Simulation summary

According to r2SCAN meta-GGA, HfPt2Ga (P63/mmc, #194) (+0.75% (11-20) biaxial strain) has a lattice parameter along the a axis of 4.288 Å, a length of lattice vector c of 8.671 Å, a ρ of 15.47 g/cm3, an average nearest-neighbor distance of 2.640 Å, a shortest Hf–neighbor distance in the first coordination shell of 2.831 Å and a largest Hf–ligand distance in the first coordination shell of 3.306 Å.

At the r2SCAN meta-GGA level, CoPt4 (I4/m, #87) shows a lattice parameter along the a axis of 6.136 Å, a length of lattice vector c of 3.897 Å, a ρ of 19.00 g/cm3, an average nearest-neighbor distance of 2.718 Å and a mean interatomic distance between cobalt and its 12 nearest neighbouring atoms of 2.741 Å.

At the r²SCAN+D3(BJ) level, Ga3TeSe2 (Cm, #8) (+1% (001) biaxial strain) shows a lattice parameter along the a axis of 16.76 Å, a unit-cell parameter b of 3.910 Å, a length of lattice vector c of 12.37 Å, a ρ of 5.054 g/cm3, an average nearest-neighbor distance of 2.474 Å and a shortest Te–neighbor distance in the first coordination shell of 2.633 Å.

At the r2SCAN meta-GGA level, SrAl3Si (I4mm, #107) shows a lattice parameter along the a axis of 4.485 Å, a length of lattice vector c of 10.56 Å, a ρ of 3.075 g/cm3 and an average nearest-neighbor distance of 2.743 Å.

According to HSE06 hybrid DFT, ZnTeO4 (P2/c, #13) (+3.6% (010) biaxial strain) has a lattice parameter along the a axis of 4.891 Å, a unit-cell parameter b of 5.505 Å, a length of lattice vector c of 5.218 Å, a ρ of 6.094 g/cm3, an average nearest-neighbor distance of 1.938 Å and a shortest O–neighbor distance in the first coordination shell of 1.857 Å.

At the r2SCAN meta-GGA level, CaBi2TiO6 (R3) shows a lattice parameter along the a axis of 5.793 Å, a length of lattice vector c of 14.54 Å, a ρ of 7.095 g/cm3, an average nearest-neighbor distance of 2.073 Å and a mean interatomic distance between bismuth and its 3 nearest neighbouring atoms of 2.286 Å.

At the r2SCAN meta-GGA level, ZnAl2Se4 (P-42m) shows a lattice parameter along the a axis of 5.450 Å, a length of lattice vector c of 5.638 Å, a ρ of 4.316 g/cm3, an average nearest-neighbor distance of 2.417 Å, a shortest Zn–neighbor distance in the first coordination shell of 2.459 Å and a largest Zn–ligand distance in the first coordination shell of 2.459 Å. Measurements on ZnAl2Se4 (chalcopyrite type, I-4) find a density of 4.37 g/cm³.

At the r2SCAN meta-GGA level, K4CdAs2 (R-3m) (at 4 GPa) shows a lattice parameter along the a axis of 5.440 Å, a length of lattice vector c of 26.56 Å, a ρ of 3.063 g/cm3, an average nearest-neighbor distance of 2.869 Å, a shortest Cd–neighbor distance in the first coordination shell of 2.435 Å and a largest Cd–ligand distance in the first coordination shell of 2.435 Å. Experiment gives K4CdAs2 (R-3m) at ambient pressure a = 5.797, c = 27.724 Å (diffraction structure determination).

According to r2SCAN meta-GGA, In2NAs (P-4m2, #115) (-1.6% (001) biaxial strain) has a lattice parameter along the a axis of 3.862 Å, a length of lattice vector c of 5.651 Å, a ρ of 6.277 g/cm3, an average nearest-neighbor distance of 2.321 Å, a shortest N–neighbor distance in the first coordination shell of 2.239 Å and a largest N–ligand distance in the first coordination shell of 2.239 Å.

At the r²SCAN+D3(BJ) level, Sb2S2Te (R-3m, #166) (+0.75% (0001) biaxial strain) shows a lattice parameter along the a axis of 4.049 Å, a length of lattice vector c of 28.47 Å, a ρ of 5.363 g/cm3, an average nearest-neighbor distance of 2.779 Å, a shortest Sb–neighbor distance in the first coordination shell of 2.691 Å and a largest Sb–ligand distance in the first coordination shell of 2.691 Å.

At the r2SCAN meta-GGA level, BaInAlTe4 (P4/nbm, #125) shows a lattice parameter along the a axis of 8.709 Å, a length of lattice vector c of 7.056 Å, a ρ of 4.899 g/cm3, an average nearest-neighbor distance of 2.815 Å and a mean interatomic distance between barium and its 8 nearest neighbouring atoms of 3.630 Å.

At the HSE06 hybrid DFT level, Fr2CuAgO4 (Amm2, #38) (uniaxially strained by +2% along [100]) shows a lattice parameter along the a axis of 5.816 Å, a unit-cell parameter b of 5.493 Å, a length of lattice vector c of 12.42 Å, a ρ of 5.703 g/cm3, an average nearest-neighbor distance of 2.147 Å and a shortest O–neighbor distance in the first coordination shell of 1.832 Å.

According to DFT (PBEsol), CsKCaH4 (I4mm, #107) has a lattice parameter along the a axis of 4.453 Å, a length of lattice vector c of 14.70 Å, a ρ of 2.462 g/cm3 and an average nearest-neighbor distance of 2.440 Å.

According to rVV10, Sn2Te3 (C2/m) has a lattice parameter along the a axis of 7.527 Å, a unit-cell parameter b of 4.358 Å, a length of lattice vector c of 10.19 Å, a ρ of 6.161 g/cm3, an average nearest-neighbor distance of 3.071 Å and a mean interatomic distance between tellurium and its 3 nearest neighbouring atoms of 3.098 Å.

According to r2SCAN meta-GGA, Al4NP2As (Pmm2, #25) has a lattice parameter along the a axis of 3.730 Å, a unit-cell parameter b of 3.733 Å, a length of lattice vector c of 10.29 Å, a ρ of 3.001 g/cm3 and an average nearest-neighbor distance of 2.232 Å.

At the HSE06 hybrid DFT level, YCrF6 (R-3, #148) (-1.5% (0001) biaxial strain) shows a lattice parameter along the a axis of 5.675 Å, a ρ of 3.204 g/cm3, an average nearest-neighbor distance of 1.937 Å, a shortest Y–neighbor distance in the first coordination shell of 2.168 Å and a largest Y–ligand distance in the first coordination shell of 2.168 Å.